Computed values

Crystal; Symmetry; expt.; Method; Result
MnRe2O8; C2/m; -; HSE06; calculated minimum direct band gap 3.49 eV
Mg2PtO4; Imma; -; HSE06; calculated minimum direct band gap 2.92 eV
NaLiCr2F6; Pc; -; r2SCAN; calculated minimum direct band gap 1.60 eV
Na2PbI4; C2/m; -; HSE06; calculated minimum direct band gap 3.59 eV
tetragonal LaVO4; -; -; PBE; calculated minimum direct band gap 3.05 eV
RbRuCl6; R-3; -; r²SCAN+rVV10; calculated minimum direct band gap 1.07 eV
RbKO; P-62m; -; r2SCAN; calculated minimum direct band gap 2.56 eV
RbBiF6; Fm-3m; -; r2SCAN; calculated minimum direct band gap 4.26 eV
Lu2SbO3Br3; P-3m1; -; HSE06; calculated minimum direct band gap 2.70 eV
BiCoS3; Pnma; -; HSE06; calculated minimum direct band gap 1.67 eV
RbMnO2; Pnma; -; PBE; calculated minimum direct band gap 0.48 eV
Nb3SeBr7; P3m1; -; HSE06; calculated minimum direct band gap 1.56 eV
LaEuO3; Pnma; -; r2SCAN; calculated minimum direct band gap 0.44 eV
Mg2ScTaO6; R3; -; r2SCAN; calculated minimum direct band gap 5.11 eV
cubic perovskite CsCdBr3; Pm-3m; CsCdBr3 (P63/mmc): optical gap = 4.1 eV (experimental value quoted from earlier work); HSE06; calculated minimum direct band gap 2.33 eV
TlMgPS4; C2/m; -; HSE06; calculated minimum direct band gap 2.37 eV
CoWCl5; R3m; -; r²SCAN+U; calculated minimum direct band gap 2.85 eV
TiNb2Br6; P1; -; HSE06; calculated minimum direct band gap 1.36 eV
Cs4AuSbCl10; I4/mmm; -; HSE06; calculated minimum direct band gap 1.22 eV
CsAcMgPoTe2; Cmcm; -; HSE06; calculated minimum direct band gap 2.81 eV
NiF3; Fm-3m; -; r²SCAN+U; calculated minimum direct band gap 0.84 eV
TlGaS2; I-4m2; "TlGaS2 (C2/c): density = 5.72 g/cm³ (single crystal, 293 K); TlGaS2 (monoclinic, C2/c): smallest direct gap = 2.62 eV (single crystal, low temperature, exciton peak plus estimated exciton binding energy, exciton absorption)"; HSEsol; "calculated minimum direct band gap 2.39 eV; density 6.24 g/cm3; energy above the convex hull of competing phases 60 meV per atom"
ZrI2; P31m; ZrI2 (α (β-MoTe2 type), P21/m): band gap = 0.1 eV (approximate, electrical); r²SCAN+D3; calculated minimum direct band gap 0.63 eV
Cs2Al2Sb2O7; P-3m1; -; HSE06; calculated minimum direct band gap 4.80 eV
CaMg2Bi2; P-3m1; -; HSE06; calculated minimum direct band gap 1.12 eV
Li2SrTiO4; P3121; -; HSE06; "calculated minimum direct band gap 6.15 eV; density 3.60 g/cm3; energy above the convex hull of competing phases -15 meV per atom"
NiSO4·4H2O; P1; -; r²SCAN+rVV10; calculated minimum direct band gap 3.46 eV
NaBiAl2O6; R3; -; r2SCAN; calculated minimum direct band gap 2.28 eV
LiBH4; P42/nmc; -; HSE06; calculated minimum direct band gap 7.09 eV
RaIn2Te4; I422; -; HSE06; calculated minimum direct band gap 1.98 eV
MoF3; R-3c; -; r2SCAN; calculated minimum direct band gap 2.66 eV
Ra2AlNbO6; Fm-3m; -; r²SCANh; "calculated minimum direct band gap 4.35 eV; density 8.42 g/cm3; energy above the convex hull of competing phases 86 meV per atom"